Q: What does r2SCAN give for c-boron nitride?
A: The length of lattice vector a is 3.613 Å.
When BN (F-43m) is measured, a = 3.616 Å (zincblende, X-ray powder diffraction).

Q: What does HSE06 give for polar orthorhombic (Pca21) HfO2 with Al on 3.12% of the cation sites and V on 3.12% of the cation sites (fully relaxed Hf30AlVO64 supercell, one special quasi-random structure) (remark: not checked against measurements)?
A: The unit-cell dimension a is 5.272 Å, the b-axis length is 5.013 Å and the c lattice parameter is 5.050 Å.